crystal; symmetry; system; theory; calculated VBM–CBM gap [eV]; experiment
α-AgGaO2; R-3m; -1% uniaxial strain along [11-20]; QSGW; 2.84; unstrained AgGaO2 (α, delafossite, R-3m): band gap = 2.38 eV
ordered CdSe0.6Te0.4; C2/m; -; HISS+SOC; 0.00; CdSe0.6Te0.4 (hexagonal, P63mc): band gap = 1.55 eV (film, optical absorption)
Ti3Al; Pm-3m; at the lattice parameters of Ti3In; PBEsol; 0.00; unstrained Ti3Al (P63/mmc): band gap = 0 eV (metallic, no gap)
BaS2O6; R3; at the lattice parameters of CaS2O6; optB88-vdW; 4.76; -
KHS; P21/m; under biaxial strain of +1.2% in the (001) plane; PBEsol; 3.16; -
Mg2Sc2Zn; I4/mmm; -; r2SCAN; 0.00; -
Ba2SrIn2AsP3; Cm; -; LDA; 0.24; -
Bi2O2Se; I4/mmm; -; HSE06; 1.19; -